Calculated properties

compound, space group, case, method, remark, result, experimental value
monoclinic Cd8Se3Te5, #6, -, LDA, -, computed direct band gap 0.195 eV, -
trigonal CGePb2, #156, -, PET-OMat-S (machine-learned potential), -, G_H 13.89 GPa; Young's modulus (Voigt–Reuss–Hill average) 37.79 GPa; elastic stiffness coefficient c11 57.96 GPa; elastic stiffness coefficient c12 34.88 GPa; elastic stiffness coefficient c13 38.61 GPa; elastic stiffness coefficient c33 68.71 GPa, -
MnCu3, Cmmm, +0.75% uniaxial strain along [010], PBEsol, not the ground state, volume 12.0 Å^3/atom, -
MoSSe, -, "two-dimensional structure, uniaxial strain ε_xx = +3.6%, x ∥ shortest lattice vector", GFN1-xTB (tight binding), without LO-TO splitting, highest optical phonon frequency at Γ 370 1/cm, -
CoNi3Si8, Cmmm, -, PBEsol, -, E_form -0.51 eV per atom, -
trigonal Cr2HfN4W, #156, -, PBE, doubtful, electronic density of states near the Fermi level (within about 0.4 eV) 0.535 states/eV per atom, -
rhombohedral AgF2H, #166, -, PBE, doubtful, wavenumber of the lowest-lying optical phonon at the Brillouin zone centre (negative if imaginary) 83.56 1/cm, -
rhombohedral Al2SSe, #160, -, PBE+D3(BJ), doubtful, unit-cell parameter c 24.00 Å, -
K2CaC2O6, R-3m, "+3% biaxial strain in the (0001) plane, other dimensions held", r2SCAN, -, E_strain 11.00 meV atom⁻¹; mean in-plane normal stress in the tension-positive convention 4.215 GPa, -
NiAs-type NiS, -, (0001) in-plane biaxial strain of -1.2%, LDA, -, volume 12.3 Å^3/atom, unstrained NiS (P63/mmc): volume 13.60 Å³/atom (diffraction)
tetragonal AlIn2N4Y, #139, at 2 GPa, r2SCAN, -, volume 12.1 Å^3/atom, -
rhombohedral CdO6Sn2Zn, #146, R3 atomic arrangement with 100% mixed pairs, r2SCAN+rVV10, -, computed E_g 1.69 eV, -
tetragonal FePdZn2, #123, in the unit cell of PdPtZn2, PBE, -, electronic density of states near the Fermi level (within about 0.2 eV) 0.729 states/eV per atom; mean Fermi velocity ⟨v_F⟩ 3.496 10⁵ m/s; spin polarization ratio near the Fermi energy -43.13 %; largest local spin magnetic moment μ_spin 2.536 μ_B, -
orthorhombic GaO6Y3, #36, uniaxial strain ε = -0.5% along [001], PBE0@PBE, -, computed direct band gap 6.365 eV, "unstrained GaO6Y3 (Cmc21): band gap 5.49 eV (powder, UV-visible absorption)"
HgZn3Se2Te2, Pmm2, +1% uniaxial strain along [100], PBEsol, -, distance from Zn to its farthest first-shell neighbor 2.614 Å; average lateral strain -0.315 %, -
NbZrTaO6, P3m1, -, MACE-MPA-0 (machine-learned potential), -, E_form -2.82 eV per atom, -
YAgGe, P-62m, -2% uniaxial strain along [11-20], r2SCAN, -, volume 20.4 Å^3/atom, -
2H-WSSe, P63mc, "+2% biaxial strain in the (0001) plane, other dimensions held", PBE+D3(BJ), -, orientationally averaged effective hole mass (harmonic average) 0.660 m_0; E_strain 12.03 meV atom⁻¹; mean in-plane normal stress in the tension-positive convention 4.986 GPa, -
orthorhombic Ag3Pd3Sn2, #25, -, PET-OMat-S (machine-learned potential), -, wavenumber of the lowest-lying optical phonon at the Brillouin zone centre (negative if imaginary) 51.57 1/cm, -
trigonal Ag2Sn3, #164, uniaxial strain ε = -1% along [11-20], PBE, -, average lateral strain 0.397 %, -
tetragonal GaInTe2, #140, -, CHGNet 0.3.0 (machine-learned potential), -, volume 31.8 Å^3/atom, -
tetragonal CdO2Zn, #123, -, PBEsol, -, electronic density of states near the Fermi level (within about 0.2 eV) 0.121 states/eV per atom, -
monoclinic O10Ta3V, #6, (100) in-plane biaxial strain of +0.75%, PBEsol, -, E_strain 1.992 meV atom⁻¹; mean in-plane normal stress in the tension-positive convention 3.241 GPa, -
TiW, Cmmm, "+3% uniaxial strain along [010], other dimensions held", PET-MAD-S 1.6 (machine-learned potential), without LO-TO splitting, highest optical phonon frequency at Γ 227 1/cm, -
orthorhombic BaMgO7Te2, #40, -, r2SCAN, -, distance from O to its farthest first-shell neighbor 2.046 Å, -
tetragonal Al2Ni2O6Sr, #140, -, PBE+U, -, net magnetic moment μ 0.00 Bohr magnetons per atom, -
monoclinic GaN6Sc4Y, #8, -, rSCAN, doubtful: it includes the strain energy of another functional's geometry, E_form -1.78 eV per atom, -
InGaO3, Cm, -0.75% uniaxial strain along [010], PBEsol, -, orientationally averaged effective hole mass (harmonic average) 2.872 m_0; E_strain 0.437 meV atom⁻¹; uniaxial stress σ (positive in tension) -1.373 GPa, -
orthorhombic KO6ScTi2, #38, -, HSEsol, -, computed E_g 3.99 eV, -
rhombohedral AlGa2N5Sc2, #160, -, r2SCAN+rVV10, -, m_e* 0.41 m_0, -
tetragonal AsIn4P2Sb, #111, -, PBE+D3(BJ), -, K_0 54 GPa, -
monoclinic Cu4GaIn3O8, #10, uniaxial strain ε = +2% along [100], PBEsol, -, unit-cell parameter a 5.706 Å; lattice constant b 3.203 Å; unit-cell parameter c 11.48 Å; volumetric mass density 6.306 g/cm3; average nearest-neighbor distance 1.904 Å; shortest center-to-vertex distance in the Ga coordination polyhedron 2.021 Å, -